Benchmark for C10H11BrO (P21)

Volume: calculated: r2SCAN+rVV10 9.43 Å³/atom | expt.: 9.86 Å³/atom (100 K, diffraction)